Simulation summary

We ran r²SCAN+rVV10 on CsCl-type CsBr [Pm$\bar{3}$m] and found that its density is 4.57 g/cm³ and its cohesive energy is 3.19 eV/atom. In the lab, CsBr (Pm-3m) shows a density of 4.44 g/cm³ (Tl-activated scintillator) and a cohesive energy of 141.9 kcal/mol.
We ran HSE06 on LiMgN [P4/nmm] and found that its calculated band gap is 3.5 eV. Measurements on LiMgN (alloy, Fm-3m) find a band gap of 3.2 eV (photoacoustic spectroscopy).
We ran r2SCAN on AgMgCl$_3$ [Cmcm] and found that its density is 3.81 g/cm³, its energy above competing phases is 39 meV/atom and its cohesive energy is 3.21 eV/atom.
We ran PBEsol on Hf$_2$Pb [I4/mmm] and found that its formation energy is 0.0 eV/atom.
When Ba$_4$AcSbTe$_4$ [I4/mmm] is calculated with HSE06, the calculated band gap is 0.8 eV.
When ZrIrSb [F$\bar{4}$3m] is calculated with DD-r²SCANH with spin-orbit coupling, the calculated band gap is 1.9 eV. When it is measured, the optical gap is 1.9 eV (diffuse reflectance).
When LiSc2Al [Fm-3m] is calculated with r2SCAN, the net magnetic moment is 0.0 μB/atom.
When BiPaO$_4$ [I4$_1$/amd] is calculated with PBEsol, the net magnetic moment is 0.0 μB/atom.
We ran r²SCAN+rVV10 on emplectite (BiCuS$_2$) and found that its volume is 22 Å³/atom. When it is measured, the volume is 21.85 Å³/atom (diffraction).
When β-VO(PO4) [Pnma] is calculated with r2SCAN, the density is 3.28 g/cm³, the energy above competing phases is -72 meV/atom and the cohesive energy is 5.61 eV/atom.
When Na$_2$InSb [I4/mmm] is calculated with r2SCAN, the net magnetic moment is 0.0 μB/atom.
We ran r2SCAN on BaTaNbO$_6$ [P3c1] and found that its volume is 16 Å³/atom.
When Y4Sn3Si [Amm2] is calculated with isotropic Eliashberg theory in PBEsol, the superconducting temperature by isotropic Eliashberg theory is 0.0 K.
When HoOI [P4/nmm] is calculated with r²SCAN+D4, the density is 7.25 g/cm³ and the energy above competing phases is -135 meV/atom.
When Sn$_3$BrF$_5$ [P2$_1$/c] is calculated with HSE06, the calculated band gap is 4.0 eV.
We ran r²SCAN+rVV10 on Cs$_2$Ag$_3$I$_7$ [Pm] and found that its calculated Kane energy of the transition across the least direct gap is 0.00 eV.